{"formula": "MnAgCl4", "sg": "C2/c, no. 15", "xc": "HSE06", "computed minimum direct band gap [eV]": 1.40}
{"formula": "CoGeTe3", "sg": "R-3, no. 148", "xc": "HSE06", "computed minimum direct band gap [eV]": 1.27, "computed SOC-corrected band gap [eV]": 0.47, "computed SOC-corrected minimum direct gap [eV]": 1.18}
{"formula": "Mo2TeSe3", "sg": "Pm", "xc": "HSE06", "computed minimum direct band gap [eV]": 0.37, "computed SOC-corrected band gap [eV]": 0.00, "experimental value": "Mo2TeSe3 (alloy, P63/mmc): optical gap 1.42 eV (1 layer, photoluminescence peak)"}
{"formula": "NiMnO4B", "sg": "Pc, no. 7", "xc": "HSE06", "computed minimum direct band gap [eV]": 2.35}
{"formula": "Rb2MgSn", "sg": "Cmcm", "xc": "r²SCAN", "computed minimum direct band gap [eV]": 0.65, "computed SOC-corrected band gap [eV]": 0.43}
{"formula": "CoK5O2Se", "sg": "P4/mmm, no. 123", "xc": "HSE06", "computed minimum direct band gap [eV]": 2.31}
{"formula": "SnCuY3Se7", "sg": "P63, no. 173", "xc": "HSE06", "computed minimum direct band gap [eV]": 1.93, "computed SOC-corrected band gap [eV]": 1.85, "computed SOC-corrected minimum direct gap [eV]": 1.85}
{"formula": "Al2AuAgTe4", "sg": "I-42m, no. 121", "xc": "r2SCAN+rVV10", "computed minimum direct band gap [eV]": 0.78, "computed SOC-corrected band gap [eV]": 0.61}
{"formula": "WAg2O4", "sg": "Pnnm, no. 58", "xc": "HSE06", "computed minimum direct band gap [eV]": 2.92, "computed SOC-corrected band gap [eV]": 2.85, "computed SOC-corrected minimum direct gap [eV]": 2.86, "experimental value": "WAg2O4 (Fd-3m): band gap 3.21 eV (powder, diffuse reflectance)"}
{"formula": "CdGdCsTe3", "sg": "Cmcm, no. 63", "xc": "HSE06", "computed minimum direct band gap [eV]": 2.31, "computed SOC-corrected band gap [eV]": 1.88}
{"formula": "Ca2Cu(Te2O4F2)(TeO3)2", "sg": "P-1", "xc": "r2SCAN+U", "computed minimum direct band gap [eV]": 2.52, "computed SOC-corrected band gap [eV]": 2.49}
{"formula": "C14H8N2", "sg": "C2/c, no. 15", "xc": "HSE06", "computed minimum direct band gap [eV]": 3.87, "computed SOC-corrected band gap [eV]": 3.66}
{"formula": "CrZnO4", "sg": "P21/c, no. 14", "xc": "r²SCAN", "computed minimum direct band gap [eV]": 2.45}
{"formula": "Sn2MnO6", "sg": "P42/mnm, no. 136", "xc": "HSE06", "computed minimum direct band gap [eV]": 2.92, "computed SOC-corrected band gap [eV]": 2.44}
{"formula": "Pb2Fr3F7", "sg": "I4/mmm, no. 139", "xc": "r²SCAN", "computed minimum direct band gap [eV]": 3.58, "computed SOC-corrected band gap [eV]": 2.67, "computed SOC-corrected minimum direct gap [eV]": 2.67}
{"formula": "KNi(N2HS2)(CN)2", "sg": "P21/c, no. 14", "xc": "HSE06", "computed minimum direct band gap [eV]": 2.46, "computed SOC-corrected band gap [eV]": 2.45}
{"formula": "U2O2Se", "sg": "P-3m1, no. 164", "xc": "HSE06", "computed minimum direct band gap [eV]": 0.22}
{"formula": "Ti2ThNa3Te6", "sg": "C2/m, no. 12", "xc": "HSE06", "computed minimum direct band gap [eV]": 0.84, "computed SOC-corrected band gap [eV]": 0.80}
{"formula": "CeBr4", "sg": "P2/c, no. 13", "xc": "HSE06", "computed minimum direct band gap [eV]": 2.20, "computed SOC-corrected band gap [eV]": 2.01, "computed SOC-corrected minimum direct gap [eV]": 2.01}
{"formula": "InBiK2S4", "sg": "P2/m, no. 10", "xc": "HSE06", "computed minimum direct band gap [eV]": 2.84, "computed SOC-corrected band gap [eV]": 2.10, "computed SOC-corrected minimum direct gap [eV]": 2.40}
{"formula": "CuSO4", "sg": "P21/m", "xc": "HSE06", "computed minimum direct band gap [eV]": 3.96}
{"formula": "Tl2SeO4", "sg": "P212121", "xc": "HSE06", "computed minimum direct band gap [eV]": 4.64, "computed SOC-corrected band gap [eV]": 4.42, "computed SOC-corrected minimum direct gap [eV]": 4.47}
{"formula": "Na3CoN6O12", "sg": "R-3, no. 148", "xc": "HSE06", "computed minimum direct band gap [eV]": 4.23, "computed SOC-corrected band gap [eV]": 4.21}
{"formula": "Rb2NaUCl6", "sg": "P21/c", "xc": "r2SCAN+U", "computed minimum direct band gap [eV]": 2.65, "computed SOC-corrected band gap [eV]": 2.44}
{"formula": "C13H13BrO3S", "sg": "P-1, no. 2", "xc": "r2SCAN+rVV10", "computed minimum direct band gap [eV]": 3.56}
{"formula": "Ti2V2O7", "sg": "P1", "xc": "HSE06", "computed minimum direct band gap [eV]": 2.23}
{"formula": "Cu3Te2O6Cl2", "sg": "C2/m, no. 12", "xc": "r2SCAN+rVV10", "computed minimum direct band gap [eV]": 1.16, "computed SOC-corrected band gap [eV]": 1.05}
{"formula": "Zn(O2)F2", "sg": "P2/c", "xc": "HSE06", "computed minimum direct band gap [eV]": 4.83}
{"formula": "SnCdCu2SeS3", "sg": "Cm, no. 8", "xc": "HSE06", "computed minimum direct band gap [eV]": 0.98, "computed SOC-corrected band gap [eV]": 0.96, "computed SOC-corrected minimum direct gap [eV]": 0.96}
{"formula": "LuHoCs2S4", "sg": "P-3m1, no. 164", "xc": "HSE06", "remark": "4f levels left out", "computed minimum direct band gap [eV]": 3.81}
{"formula": "BiSmNa2S4", "sg": "P2/m, no. 10", "xc": "HSE06", "remark": "4f levels left out", "computed minimum direct band gap [eV]": 2.87}
{"formula": "BaMoO4", "sg": "P21/m", "xc": "r²SCAN", "computed minimum direct band gap [eV]": 4.52, "experimental value": "BaMoO4 (scheelite, I41/a): optical gap 4.5 eV (powder, ball-milled 5 h at 500 rpm, crystallite size 24 nm, UV-Vis absorption)"}